Simulation summary

1. MoTl6 (#225): MACE-MPA-0 (machine-learned potential) formation energy per atom 0.49 eV atom⁻¹
2. InAg3Se2 (#47): PBE+D4 (remark: doubtful: it includes the strain energy of another functional's geometry) formation energy per atom 0.25 eV atom⁻¹
3. SrCaO2 (#123): r2SCAN+D3(BJ) (remark: doubtful: it includes the strain energy of another functional's geometry) relative energy vs. the P-6m2 polymorph -86.93 meV atom⁻¹
4. orthorhombic Ba2In2O5: DFT-PBEsol atomic volume 16.8 Å³/atom; vs observed: volume 16.97 Å³/atom (diffraction)
5. HgPSe3 (#12): PBE+D3(BJ) shortest Se–neighbor distance in the first coordination shell 2.198 Å, longest Se bond length in the first coordination shell 2.212 Å
6. Ga2AlAs3 (Imm2), +1% biaxial strain in the (001) plane: DFT (LDA) (remark: without LO-TO splitting) ω_max(Γ) 358 1/cm
7. Zr3GeO8 (#10): DFT-PBE ρ 5.352 g/cm3, mean NN distance 2.022 Å, a-axis lattice constant 4.791 Å, unit cell dimension b 3.198 Å, c-axis length 9.605 Å, interaxial angle β in the conventional cell 90.98 degrees
8. Ca2TiReO6 (#225): DFT-PBEsol electronic DOS in a window of about ±0.2 eV centered on the Fermi energy 0.404 states/eV per atom
9. alpha-Si3N4: DFT-PBEsol formation energy per atom -1.26 eV atom⁻¹; vs observed: formation enthalpy -828.9 kJ/mol (α)
10. CsCl-type CsI (Pm-3m), at 1.5 GPa: HSE06@PBE calculated energy gap 4.97 eV; vs observed: CsI (Pm-3m) at ambient pressure: band gap 6.2 eV
11. rhombohedral BiFeO3 (#161): DFT-PBE atomic volume 12.8 Å³/atom; vs observed: volume 12.46 Å³/atom (298 K, diffraction)
12. AlB2-type HfB2 (#191), under 12 GPa: PET-OMAD-S (machine-learned potential) min. optical phonon freq. at Γ (imag. as negative) 451.0 1/cm
13. Sr2ZrSnO6 (#38): SevenNet-0+D3(BJ) (machine-learned potential) (remark: without LO-TO splitting) ω_max(Γ) 761 1/cm
14. MgZnW2O8 (#3): DFT-PBEsol shortest Zn–neighbor distance in the first coordination shell 2.025 Å, longest Zn bond length in the first coordination shell 2.191 Å
15. bcc Fe (#229), (111)-plane biaxial strain: +1.5%: WC net magnetic moment μ 2.09 μB per atom; vs observed: unstrained Fe (Im-3m): saturation moment per atom 2.22 μB (magnetization)
16. Cd2Zn3S3Se2 (#160), (0001)-plane biaxial strain: -1.6%: DFT (LDA) calculated minimum vertical band gap 0.980 eV
17. B20 OsSi, (111)-plane biaxial strain: +1%: DFT (r2SCAN) calculated minimum vertical band gap 0.652 eV; vs observed: unstrained OsSi (P213): band gap 0.34 eV (direct)
18. Sr2TiSnO6 (#123): DFT (LDA) formation energy per atom -3.09 eV atom⁻¹
19. W2FeB2 (#127): DFT-PBE a-axis lattice constant 5.761 Å, c-axis length 3.180 Å; vs observed: a = 5.69, c = 3.162 Å
20. ZrO2 (P42/nmc), -2.4% uniaxial strain along [001]: DFT-PBEsol calculated minimum vertical band gap 3.787 eV; vs observed: ZrO2 (tetragonal, P42/nmc): smallest direct gap 5.87 eV (film, nanostructure, 5 nm layers in Al2O3 nanolaminate, Al2O3 absorption subtracted, optical transmission and reflection)
21. Ga4TeSe3 (#156), (0001)-plane biaxial strain: -2%: PBE0@PBE calculated minimum vertical band gap 2.095 eV
22. SiSn (#166): DFT (r2SCAN) K_0 56 GPa
23. MnCr2S4 (#12), uniaxial strain ∥ [010]: +1.2%: DFT-PBEsol net magnetic moment μ 0.15 μB per atom; vs observed: unstrained MnCr2S4 (spinel, Fd-3m): saturation moment per atom 0.171 μB (canted Yafet-Kittel spin structure)
24. YAgSeTe (#160): PET-OMat-S+D3(BJ) (machine-learned potential) min. optical phonon freq. at Γ (imag. as negative) 56.21 1/cm
25. Hg6TeS2Se3 (#8): DFT (r2SCAN) electronic DOS in a window of about ±0.4 eV centered on the Fermi energy 0.051 states/eV per atom
26. Mg4Ag3Au (#229): MACE-MPA-0 (machine-learned potential) atomic volume 18.3 Å³/atom
27. Ta4Co6RhCu (#8): DFT-PBE net magnetic moment μ 0.19 μB per atom
28. HfZr2NbO8 (I-4): MACE-MPA-0 (machine-learned potential) elastic stiffness constant C11 387.2 GPa, elastic stiffness constant C12 132.9 GPa, elastic stiffness constant C13 98.02 GPa, elastic stiffness constant C33 322.1 GPa, elastic stiffness constant C44 11.91 GPa
29. NbWMo2Se8 (#25), (010)-plane biaxial strain: +1.6%: GFN1-xTB (tight binding) electronic DOS in a window of about ±0.4 eV centered on the Fermi energy 0.312 states/eV per atom, strain energy per atom 4.699 meV atom⁻¹, average in-plane normal stress (+ tensile, − compressive) 2.338 GPa
30. VZr3SSe7 (#156), constrained to the HfZr3SSe7 lattice: PBE+D3(BJ) mean NN distance 2.636 Å, average V-site bond length (6 nearest neighbors) 2.563 Å
31. AuCuSn2 (Imm2), +1% biaxial strain in the (010) plane: DFT-PBEsol a-axis lattice constant 4.269 Å, unit cell dimension b 20.97 Å, c-axis length 7.423 Å, ρ 9.956 g/cm3, mean NN distance 2.647 Å, shortest Au–neighbor distance in the first coordination shell 2.610 Å
32. Ge8Se3Te5 (#8), (001)-plane biaxial strain: +3%: PET-OMAD-S (machine-learned potential) atomic volume 25.4 Å³/atom